[r²SCAN0] Hf3Zr2S6Se4 [P3m1]: calculated widest gap near the Fermi level = 1.818 eV, calculated gap between filled and empty levels = 1.818 eV
[B1WC] In₆GaP₅As₂ [Cm, monoclinic]: calculated widest gap near the Fermi level = 0.782 eV, calculated gap between filled and empty levels = 0.782 eV
[v2-sregTM] KInW₂O₈ [P-3m1, trigonal], neutral K interstitial (Kᵢ), periodic cell with 36 atoms (remark: doubtful: the moment doesn't fit the electron count, so bands are partly filled on this k-mesh): calculated widest gap near the Fermi level = 4.590 eV, calculated gap between filled and empty levels = 0.000 eV
[hybrid DFT (HSE06)] ordered Cd₀.₆Zn₀.₄S [C2, monoclinic]: calculated widest gap near the Fermi level = 2.516 eV, calculated gap between filled and empty levels = 2.516 eV
[DFT (PBEsol)] NaC [Immm, orthorhombic], Mg replacing Na (Mg_{Na}), substituted fraction x = 1/16: calculated widest gap near the Fermi level = 3.083 eV, calculated gap between filled and empty levels = 0.000 eV
[hybrid DFT (HSE06)] quadruple perovskite CaCu₃Mn₄O₁₂ [Im-3, cubic] (remark: doubtful): calculated widest gap near the Fermi level = 1.229 eV, calculated gap between filled and empty levels = 1.229 eV, largest spin moment on one atom = 2.906 μB
[hybrid DFT (HSE06)] pyrite-type ZnO₂, W replacing Zn (W_{Zn}), substituted fraction x = 1/8: calculated widest gap near the Fermi level = 2.482 eV, calculated gap between filled and empty levels = 2.482 eV [experiment: ZnO2 (Pa-3): band gap 4.6 eV (nanostructure, optical absorption)]
[hybrid DFT (HSE06)] Zn₃S₂Se [P-4m2, tetragonal], N replacing S (N_{S}) (site 2 of 2), substituted fraction x = 1/16: calculated widest gap near the Fermi level = 2.815 eV, calculated gap between filled and empty levels = 0.000 eV